First-principles data

formula & symmetry & case & theory & remark & result & experiment \\
\hline
silver gallium selenide & Fdd2 & - & HSEsol & - & computed band gap 1.23 eV & AgGaSe2 (I-42d): band gap = 1.7 eV (optical absorption edge) \\
CoRuAl & P3m1 & - & DFT (PBEsol) & - & density of electronic states g(E) within roughly 0.2 eV on either side of the Fermi level 0.976 states/eV per atom; spin polarization ratio near the Fermi energy -31.42 %; Hill shear modulus 100.2 GPa; E$_{VRH}$ 256.3 GPa; c$_{11}$ 341.1 GPa; c$_{12}$ 137.6 GPa & - \\
Li$_{4}$ZrS$_{4}$ & I-42m & - & DFT-LDA & - & m$_{e}$* 0.67 m0 & - \\
36H-SiC & P3m1 & +0.5% biaxial strain in the (0001) plane & Vashishta (force field) & - & V/N 10.4 Å3/atom & unstrained SiC (P3m1): volume = 10.33 Å³/atom (diffraction) \\
C$_{6}$H$_{18}$BGaO & P2$_{1}$/c & pressurized to 1 GPa & HSE06+D3 & - & m$_{e}$* 0.89 m0 & - \\
Mg2Ni3O8 & C2/m & - & BEEF-vdW & doubtful: it includes the strain energy of another functional's geometry & formation enthalpy -1.33 eV per atom & - \\
Co$_{5}$Al & Amm2 & FM & DFT (PBEsol) & - & density of electronic states g(E) within roughly 0.2 eV on either side of the Fermi level 1.010 states/eV per atom; spin polarization ratio near the Fermi energy -59.30 %; highest spin magnetic moment among all atomic sites 1.642 μB & - \\
Cu$_{8}$Ga & I4/mmm & - & MACE-MPA-0 (machine-learned potential) & - & frequency of the lowest Γ-point optical mode (negative values denote imaginary frequencies) 125.4 cm-1 & - \\